HSE gives Cr4SeS5 (space group C2) a maximum atomic magnetic moment μ_max of 2.87 μ_B, a magnetisation μ0M of 0.80 T and an energy by which FM order is favored over the best competing order of 27 meV per magnetic atom. r2SCAN+rVV10 gives monoclinic VPtSbS6 (space group P2/m, No. 10) a maximum atomic magnetic moment μ_max of 1.61 μ_B, a magnetisation μ0M of 0.00 T and an energy by which FM order is favored over the best competing order of -50 meV per magnetic atom. r²SCAN gives L12 PdFe3 (space group Pm-3m, No. 221) a maximum atomic magnetic moment μ_max of 3.09 μ_B, a magnetisation μ0M of 2.06 T, an absolute DOS spin polarization at EF of 70 % and an energy by which FM order is favored over the best competing order of 126 meV per magnetic atom. r²SCAN predicts that tetragonal Y-Cr-Sn compound Y2Cr3Sn5 (space group P4/mmm, No. 123) (remark: the magnetic order is undecided) has a maximum atomic magnetic moment μ_max of 3.75 μ_B, a magnetisation μ0M of 0.25 T, an absolute DOS spin polarization at EF of 13 % and an energy by which FM order is favored over the best competing order of -408 meV per magnetic atom. r²SCAN gives Ti4Mn6AlGe (space group P-3m1) (remark: the magnetic order is undecided) a maximum atomic magnetic moment μ_max of 2.69 μ_B, a magnetisation μ0M of 0.00 T and an absolute DOS spin polarization at EF of 0.00 %. r2SCAN+U predicts that monoclinic iron oxide (Fe4O7) (space group C2/c, No. 15) has a maximum atomic magnetic moment μ_max of 3.81 μ_B, a magnetisation μ0M of 0.00 T and an energy by which FM order is favored over the best competing order of -153 meV per magnetic atom. r2SCAN+rVV10 predicts that orthorhombic Au2O2F6 (space group C2221, No. 20) (remark: the magnetic order is undecided) has a maximum atomic magnetic moment μ_max of 0.59 μ_B, a magnetisation μ0M of 0.05 T and an energy by which FM order is favored over the best competing order of -1 meV per magnetic atom. r2SCAN+rVV10 gives rhombohedral potassium chromium selenide (KCrSe2) (space group R-3m, No. 166) (remark: the magnetic order is undecided) a maximum atomic magnetic moment μ_max of 2.99 μ_B, a magnetisation μ0M of 0.38 T and an energy by which FM order is favored over the best competing order of 0.0 meV per magnetic atom. In experiments on it, the saturation moment per atom is 0.6825 μB (in a saturating field, 2 K, vibrating-sample magnetometry). r2SCAN+U gives triclinic copper cobalt indium oxide (CuCoInO4) (space group P-1, No. 2) a maximum atomic magnetic moment μ_max of 2.43 μ_B, a magnetisation μ0M of 0.00 T and an energy by which FM order is favored over the best competing order of -31 meV per magnetic atom. r2SCAN+U predicts that monoclinic manganese iron oxide (Mn3Fe9O16) (space group P21/m, No. 11) has a maximum atomic magnetic moment μ_max of 3.99 μ_B, a magnetisation μ0M of 0.72 T and an energy by which FM order is favored over the best competing order of -178 meV per magnetic atom. r²SCAN predicts that hexagonal Ca3CSe (space group P63mc, No. 186) has a maximum atomic magnetic moment μ_max of 0.16 μ_B, a magnetisation μ0M of 0.00 T and an absolute DOS spin polarization at EF of 0.00 %. r²SCAN predicts that rhombohedral Sc-Fe-Rh compound Sc2Fe3Rh (space group R-3m, No. 166) has a maximum atomic magnetic moment μ_max of 2.77 μ_B, a magnetisation μ0M of 0.84 T, an absolute DOS spin polarization at EF of 33 % and an energy by which FM order is favored over the best competing order of 183 meV per magnetic atom. r²SCAN gives tetragonal Fe-Pd-Pt compound Fe2PdPt (space group P4/mmm, No. 123) a maximum atomic magnetic moment μ_max of 3.28 μ_B, a magnetisation μ0M of 1.49 T and an absolute DOS spin polarization at EF of 58 %. r²SCAN gives tetragonal lithium iridium oxide (Li4IrO4) (space group I4/m, No. 87) a maximum atomic magnetic moment μ_max of 1.26 μ_B, a magnetisation μ0M of 0.00 T and an energy by which FM order is favored over the best competing order of -9 meV per magnetic atom. r2SCAN+rVV10 gives tetragonal V-Cu-Bi compound VCu2Bi (space group P4/mmm, No. 123) a maximum atomic magnetic moment μ_max of 1.77 μ_B, a magnetisation μ0M of 0.00 T and an absolute DOS spin polarization at EF of 0.00 %. r²SCAN predicts that tetragonal Fe-Al-Sn compound Fe2AlSn (space group P4/nmm, No. 129) (remark: the magnetic order is undecided) has a maximum atomic magnetic moment μ_max of 2.77 μ_B, a magnetisation μ0M of 0.86 T, an absolute DOS spin polarization at EF of 31 % and an energy by which FM order is favored over the best competing order of 2 meV per magnetic atom. r2SCAN+U gives orthorhombic TiGeO2 (space group Pmma, No. 51) (remark: the magnetic order is undecided) a maximum atomic magnetic moment μ_max of 0.17 μ_B, a magnetisation μ0M of 0.00 T, an absolute DOS spin polarization at EF of 0.00 % and an energy by which FM order is favored over the best competing order of 0.0 meV per magnetic atom. r2SCAN+rVV10 gives orthorhombic Ni2TeS2 (space group Pbcn, No. 60) (remark: the magnetic order is undecided) a maximum atomic magnetic moment μ_max of 0.43 μ_B, a magnetisation μ0M of 0.00 T, an absolute DOS spin polarization at EF of 0.00 % and an energy by which FM order is favored over the best competing order of -4 meV per magnetic atom. r²SCAN gives Ba3RhSe5 (space group P21) a maximum atomic magnetic moment μ_max of 0.05 μ_B, a magnetisation μ0M of 0.00 T and an absolute DOS spin polarization at EF of 3 %. r²SCAN predicts that tetragonal Co-Ga compound Co2Ga3 (space group P4/mmm, No. 123) has a maximum atomic magnetic moment μ_max of 1.63 μ_B, a magnetisation μ0M of 0.00 T, an absolute DOS spin polarization at EF of 0.00 % and an energy by which FM order is favored over the best competing order of -9 meV per magnetic atom. r²SCAN predicts that spinel Co3Se4 (space group Fd-3m) (remark: the magnetic order is undecided) has a maximum atomic magnetic moment μ_max of 2.05 μ_B and a magnetisation μ0M of 0.00 T. HSE gives triclinic lithium niobium oxide (Li4NbO5) (space group P-1, No. 2) (remark: the magnetic order is undecided) a maximum atomic magnetic moment μ_max of 0.60 μ_B, a magnetisation μ0M of 0.12 T and an energy by which FM order is favored over the best competing order of 0.0 meV per magnetic atom. r²SCAN gives monoclinic yttrium copper hafnium oxide (Y2CuHfO6) (space group P21/c, No. 14) a maximum atomic magnetic moment μ_max of 0.69 μ_B, a magnetisation μ0M of 0.00 T and an energy by which FM order is favored over the best competing order of -2 meV per magnetic atom. r2SCAN+U predicts that monoclinic gallium chromium oxide (Ga2CrO5) (space group P2/m, No. 10) (remark: the magnetic order is undecided) has a maximum atomic magnetic moment μ_max of 1.97 μ_B, a magnetisation μ0M of 0.27 T, an absolute DOS spin polarization at EF of 100 % and an energy by which FM order is favored over the best competing order of 0.0 meV per magnetic atom.